Simulation summary

## Hf2TaSe6 (R-3), +1.6% biaxial strain in the (0001) plane
rev-vdW-DF2 results
electronic density of states near the Fermi level (within about 0.2 eV): 0.442 states/eV per atom
E(ε) − E(0): 5.243 meV atom⁻¹
avg. in-plane stress (+ = tension): 2.189 GPa

## dinickel germanide (P4/nmm, #129)
LDA (VWN) results
theoretical bandgap: 0.00 eV

## ordered LaZn3Si0.5Ge0.5 (Amm2, #38)
r²SCAN results
average volume per atom: 19.0 A^3/atom

## Ta2Zr4SiC4 (C2/m, #12)
HSE03+SOC results
theoretical bandgap: 0.00 eV

## yttrium platinum borocarbide (I4/mmm, #139), +2% uniaxial strain along [001]
HISS+SOC results
electronic density of states near the Fermi level (within about 0.2 eV): 0.276 states/eV per atom

## PbSn4 (P-3m1, #164)
GGA-PBEsol results
remark: without LO-TO splitting
highest Γ-point phonon frequency: 102 cm⁻¹

## Fe3BaO4 (Cmmm, #65)
EV93 results
remark: doubtful
magnetic moment: 1.00 μ_B/atom

## CoV11 (Immm, #71), +2.4% uniaxial strain along [001]
r²SCAN results
longest V–neighbour distance in the first coordination sphere: 2.601 Å
average transverse strain: -1.032 %

## HgGeBi2 (I-42d, #122), +1.6% uniaxial strain along [110]
r²SCAN results
average transverse strain: -0.555 %

## Al3Co6Y2B (P-6m2, #187), -3% uniaxial strain along [0001]
MVS results
remark: doubtful
DOS spin polarization near EF: -53.65 %

## Cu2SiSe3 (Cm)
GGA-PBEsol results
remark: doubtful: it relaxed to a cell whose proportions differ from the given one's by over 8%
average volume per atom: 20.5 A^3/atom

## chalcopyrite magnesium silicon diphosphide, -0.5% uniaxial strain along [100]
GGA-PBEsol results
mh* (harmonic average over directions): 0.341 mₑ
median optical transition energy: 4.390 eV
E(ε) − E(0): 0.116 meV atom⁻¹
uniaxial stress (+ tensile, − compressive): -0.343 GPa

## CoGaF6 (R-3, #148), at 5 GPa
r²SCAN results
magnetic moment: 0.50 μ_B/atom

## Hf3GeO (Cmcm)
r²SCAN results
electronic density of states near the Fermi level (within about 0.2 eV): 0.271 states/eV per atom

## C2H8AtN (C2/m, #12)
N12 results
mean electronic dielectric constant ε∞: 3.023
n_avg (long-wavelength limit, mean over directions): 1.739

## RhCaO6Br (P312, #149), -1.2% biaxial strain in the (0001) plane
B1WC results
theoretical minimum vertical band gap: 2.704 eV

## Al4Mo3 (I4/mmm, #139)
DFT-LDA results
remark: doubtful: it includes the strain energy of another functional's geometry
formation energy from the elements: -0.18 eV per atom

## GaAl3AsSb3 (P3m1)
r²SCAN results
remark: doubtful: the k-mesh, or the interpolation on it, may be too coarse
electronic density of states near the Fermi level (within about 0.2 eV): 0.022 states/eV per atom

## La2GeBr2 (P-3m1, #164)
HLE16 results
remark: doubtful
mh* (harmonic average over directions): 3.049 mₑ

## LuCr4Cu3O12 (Im-3)
HSE results
remark: doubtful
largest atomic spin magnetic moment: 2.267 Bohr magnetons

## Nb9Ti (P4/mmm, #123)
MACE-MPA-0 (machine-learned potential) results
formation energy from the elements: 0.01 eV per atom

## wurtzite InN (P63mc), +2.25% biaxial strain in the (0001) plane
GGA-PBEsol results
remark: without LO-TO splitting
highest Γ-point phonon frequency: 539 cm⁻¹
lab value: InN (F-43m): highest zone-centre phonon 457 cm⁻¹ (film, Raman scattering)

## NaTbTe2 (R-3m)
GGA-PBEsol results
average volume per atom: 31.0 A^3/atom

## Cu3LaO4 (Pm-3n, #223), at 4 GPa
HSEsol+SOC results
electronic density of states near the Fermi level (within about 0.4 eV): 0.298 states/eV per atom

## Cd12Gd3La (P-6m2, #187)
PET-OMat-S (machine-learned potential) results
formation energy from the elements: -0.30 eV per atom

## Au3Li2Ce (P4/mmm, #123)
PBEsol+SOC results
theoretical bandgap: 0.00 eV

## AgHf2As4 (P-4m2, #115)
PET-MAD-S 1.6 (machine-learned potential) results
formation energy from the elements: -0.63 eV per atom

## Ba2TaTiO6 (P4/mmm)
r²SCAN results
average volume per atom: 13.3 A^3/atom

## Ta4RhSn (I422)
HSE results
average volume per atom: 18.1 A^3/atom

## PbIrNb (F-43m, #216)
DFT-LDA results
isotropic shear modulus μ (Hill approximation): 60.25 GPa
VRH Young's modulus: 163.1 GPa
c11: 266.2 GPa
c12: 144.6 GPa
c44: 59.88 GPa

## Ni2MoTaTi2 (P4mm, #99)
GGA-PBEsol results
ρ_calc: 9.567 g/cm³
average nearest-neighbor distance: 2.575 Å
a: 3.138 Å
lattice constant c: 8.640 Å
average Ni-site bond length (first coordination sphere): 2.672 Å

## TiInTlKCl6 (R3, #146), +2% biaxial strain in the (11-20) plane
HSE results
largest atomic spin magnetic moment: 0.876 Bohr magnetons
E(ε) − E(0): 0.195 meV atom⁻¹
avg. in-plane stress (+ = tension): 0.299 GPa